DFT results

According to optB86b-vdW, a neutral Nb monovacancy in a sheet of NbMoSe4 (supercell size: 36 atoms) has a density of states within about 0.4 eV of the Fermi level of 0.467 states/eV per atom.
At the LDA level, the (10-10) surface of MnNi3Ga2 (P-3m1) (7.0 Å film) (remark: doubtful: it includes the strain energy of another functional's geometry) shows a surface energy of 2.12 J/m².
According to r²SCAN, substitutional Lu on the Nb site in niobium monosulfide (#156) (1 in every 18 substituted) has a lattice constant a of 3.313 Å, a lattice constant c of 3.323 Å, a mean distance from the doped site to its 6 nearest neighbours of 2.579 Å and a change in volume per atom of 1.282 %.
According to PET-OMat-S (machine-learned potential), Ta5Sn (#65) has a bulk modulus of 174 GPa.
According to r²SCAN+SOC, YPdAuAg (I-4m2) has a density of states within about 0.4 eV of the Fermi level of 0.429 states/eV per atom.
At the HSE level, a neutral Ga self-interstitial in ordered In0.75Ga0.25As (#25) (supercell size: 32 atoms) shows a calculated widest gap near the Fermi level of 0.234 eV and a calculated gap between filled and empty levels of 0.000 eV. In experiments on undoped In0.75Ga0.25As (alloy, F-43m), the band gap is 0.57 eV (12 K, band-to-band photoluminescence peak).
According to LDA, MgCu2SiS4 (I-42m) has a hole mass (harmonic mean over directions) of 0.623 m_e.
At the r²SCAN level, CsTcCl6 (#166) shows a lattice constant a of 6.710 Å and a lattice constant c of 18.41 Å.
At the vdW-DF-cx level, a neutral Ca monovacancy in Ca2Pt3Zn (#166) (24-atom supercell, elemental reference states) (remark: doubtful: it includes the strain energy of another functional's geometry) shows a formation energy of 2.92 eV.
According to PET-OMat-S (machine-learned potential), Zn substituting for Cd (next to 3 S and 3 Se) in PbCd4S3Se2 (C2/m) (1 in 12) has a substitution energy of 0.11 eV.
According to r²SCAN+SOC, the (100) surface of Mg2LaPd2 (I4/mmm) (4.1 Å film) (remark: doubtful: it includes the strain energy of another functional's geometry) has a surface energy of 1.03 J/m².
At the HSE06+D3(BJ) level, substitutional P on the Se site in Hf2SnS5Se (#156) (1 in every 4 substituted) shows a calculated gap between filled and empty levels of 0.000 eV.
According to GGA-PBEsol, a (110)-oriented film of Co3Pt2Al (t_film ≈ 8 Å, surface ∥ parent {110}_tet, Mn replacing the outermost Al) has a work function of 5.06 eV.
According to PBEsol+DMFT, Mn4GaAl (Cmmm) has a largest lasting moment of a d shell in the paramagnet of 0.422 μB, a largest instantaneous moment of a d shell of 2.039 μB and a mass enhancement of the quasiparticles of 1.540.
At the r²SCAN+D3(BJ) level, the (100) surface of Ag2HgGeSe4 (I-42m) (11.8 Å film) shows an electron affinity of 5.08 eV.
At the GGA-PBEsol level, Cu2ZnSiSSe3 (#8) shows a hole mass (harmonic mean over directions) of 0.267 m_e, a shear modulus (Hill average) of 31.82 GPa, a Young's modulus (Hill average) of 84.04 GPa, a Poisson's ratio (Hill average) of 0.321 and a longitudinal speed of sound in a polycrystal of 4.854 km/s.